{"compound": "La2Ag4ZnAl3", "space_group": "C222", "system": "neutral interstitial La, supercell of 30 atoms", "method": "DFT-PBEsol", "density of states within about 0.4 eV of the Fermi energy [states/eV per atom]": 0.571}
{"compound": "ZnMoN2(11-20) surface", "space_group": "P6_3mc", "system": "slab thickness = 4.3 Å", "method": "r2SCAN+SOC", "surface energy γ [J/m²]": 1.96}
{"compound": "NpCuPO", "space_group": "P4/nmm", "experiment": "a = 3.773 Å (single crystal, 100 K, single-crystal X-ray diffraction)", "method": "DFT-PBEsol", "cell parameter a [Å]": 3.718, "unit-cell parameter c [Å]": 8.058}
{"compound": "HfFe5B2", "space_group": "Immm", "system": "Mn substituting for Fe (9-fold site), 1 in 15", "method": "BLYP", "density of states within about 0.4 eV of the Fermi energy [states/eV per atom]": 0.624, "spin polarization near E_F [%]": -11.81, "total spin moment m_s of the cell [Bohr magnetons]": 28.19, "highest spin moment of any atom [Bohr magnetons]": 2.058}
{"compound": "scheelite-type HfGeO4(101) surface", "system": "slab thickness = 4.4 Å", "method": "r2SCAN+rVV10", "ionization potential (IP) [eV]": 7.34}
{"compound": "Ag4Cu", "space_group": "Cmcm", "method": "PET-MAD-S 1.6 (machine-learned potential)", "formation energy [eV atom⁻¹]": 0.06}
{"compound": "YScAu2Ge2", "space_group": "P3m1", "system": "(11-20) surface, 6.5 Å film", "method": "r2SCAN+D3(BJ)+SOC", "density of states within about 0.2 eV of the Fermi energy [states/eV per atom]": 0.359}
{"compound": "HfTiB4(100) surface", "space_group": "I-4m2", "system": "slab thickness = 4.8 Å", "method": "SCAN", "electron work function [eV]": 4.83}
{"compound": "Hf3C2O(100) surface", "space_group": "C2/m", "system": "slab thickness = 14.6 Å", "method": "v2-sregTM", "electron work function [eV]": 3.12}
{"compound": "Cr2InCl6", "space_group": "P-31m", "method": "DFT-PBEsol", "remark": "doubtful: differences from other cells or methods may come from unequal k-meshes, smearings or other settings", "highest spin moment of any atom [Bohr magnetons]": 3.151}
{"compound": "Sr2Pd2Ga(100) surface", "space_group": "Immm", "system": "slab thickness = 8.6 Å", "method": "DFT (LDA)", "electron work function [eV]": 2.48}
{"compound": "Fe4NiPt5Cu2", "space_group": "I4/mmm", "method": "DFT-PBEsol", "average volume per atom [Å^3/atom]": 13.0}